- monoclinic SnZnO2 (P21/m, No. 11), under 10 GPa pressure: r²SCAN+D3(BJ) a-axis length 4.586 Å, cell parameter along the b axis 3.218 Å, c-axis length 7.084 Å, D_calc 6.915 g cm⁻³, average nearest-neighbor distance 2.010 Å, shortest Sn–neighbor distance in the first coordination shell 2.072 Å
- Hf4InGa (Cmmm), +2.4% uniaxial strain along [010]: r2SCAN a-axis length 4.769 Å, cell parameter along the b axis 10.97 Å, c-axis length 4.779 Å, D_calc 11.93 g cm⁻³, average nearest-neighbor distance 2.979 Å, shortest In–neighbor distance in the first coordination shell 2.980 Å
- rhombohedral Ga3In4As4Sb3 (R3m, No. 160), +2% biaxial strain parallel to (0001): r2SCAN a-axis length 4.417 Å, c-axis length 73.42 Å, D_calc 5.355 g cm⁻³, average nearest-neighbor distance 2.585 Å, shortest In–neighbor distance in the first coordination shell 2.649 Å, largest In–ligand distance in the first coordination shell 2.841 Å
- rhombohedral Pb3Si13 (R3m, No. 160), under 4 GPa pressure: r2SCAN a-axis length 3.953 Å, c-axis length 78.46 Å, D_calc 4.628 g cm⁻³, average nearest-neighbor distance 2.368 Å, shortest Si–neighbor distance in the first coordination shell 2.300 Å, largest Si–ligand distance in the first coordination shell 2.612 Å
- monoclinic Zn4Sn3SiP8 (C2, No. 5): HSE06 a-axis length 7.914 Å, cell parameter along the b axis 11.12 Å, c-axis length 7.919 Å, D_calc 4.257 g cm⁻³, average nearest-neighbor distance 2.364 Å, β angle of the conventional unit cell 90.00 °
- rhombohedral YSc4N5 (R-3m, No. 166): r2SCAN a-axis length 3.246 Å, c-axis length 39.76 Å, D_calc 4.652 g cm⁻³, average nearest-neighbor distance 2.286 Å
- Ti2WAl2 (C2/m): r2SCAN a-axis length 12.90 Å, cell parameter along the b axis 4.474 Å, c-axis length 2.815 Å, D_calc 6.953 g cm⁻³, average nearest-neighbor distance 2.643 Å, β angle of the conventional unit cell 101.4 °
- orthorhombic FeCoMn (Pnma, No. 62), under uniaxial strain of +2% in the [010] direction: r2SCAN a-axis length 4.225 Å, cell parameter along the b axis 3.941 Å, c-axis length 7.293 Å, D_calc 9.282 g cm⁻³, average nearest-neighbor distance 2.414 Å, shortest Fe–neighbor distance in the first coordination shell 2.411 Å
- orthorhombic Ta2Ni3PdAu2 (C222, No. 21): r2SCAN a-axis length 5.533 Å, cell parameter along the b axis 7.449 Å, c-axis length 5.558 Å, D_calc 15.05 g cm⁻³, average nearest-neighbor distance 2.689 Å
- V3Co2Al (Fd-3m): PBE a-axis length 10.71 Å
- MnFePt2Ni4 (P-4m2): r2SCAN a-axis length 3.690 Å, c-axis length 14.65 Å, D_calc 12.25 g cm⁻³, average nearest-neighbor distance 2.586 Å
- triclinic C9H8INO2S (P-1, No. 2), under 6 GPa pressure: r²SCAN+D3(BJ) a-axis length 3.951 Å, cell parameter along the b axis 8.585 Å, c-axis length 12.65 Å, D_calc 2.563 g cm⁻³, average nearest-neighbor distance 1.239 Å, shortest H–neighbor distance in the first coordination shell 1.081 Å; vs lab value: C9H8INO2S (P-1): a = 4.313, b = 9.435, c = 13.821 Å (298 K, on the paper's own axes)
- NbF4 (I4/mmm): r²SCAN+rVV10 a-axis length 4.069 Å, D_calc 4.346 g cm⁻³, average nearest-neighbor distance 1.939 Å; vs lab value: a = 4.08, c = 8.16 Å (tetragonal SnF4 type, X-ray diffraction), density = 4.01 g/cm³ (powder, directly observed density)
- monoclinic Y2WMoGe2C (Cm, No. 8), under uniaxial strain of +3% in the [001] direction: r2SCAN a-axis length 11.20 Å, cell parameter along the b axis 3.800 Å, c-axis length 7.377 Å, D_calc 7.952 g cm⁻³, average nearest-neighbor distance 2.341 Å, shortest Ge–neighbor distance in the first coordination shell 2.568 Å
- trigonal NbWSe2Te2 (P3m1, No. 156), +0.5% biaxial strain parallel to (0001): r²SCAN+rVV10 a-axis length 3.519 Å, c-axis length 27.13 Å, D_calc 7.876 g cm⁻³, average nearest-neighbor distance 2.654 Å, shortest Te–neighbor distance in the first coordination shell 2.721 Å, largest Te–ligand distance in the first coordination shell 2.797 Å
- Ba3Sr5Ti8O24 (P4/mmm): r2SCAN a-axis length 7.891 Å, c-axis length 7.889 Å, D_calc 5.466 g cm⁻³, average nearest-neighbor distance 2.126 Å, shortest Sr–neighbor distance in the first coordination shell 2.746 Å, largest Sr–ligand distance in the first coordination shell 2.804 Å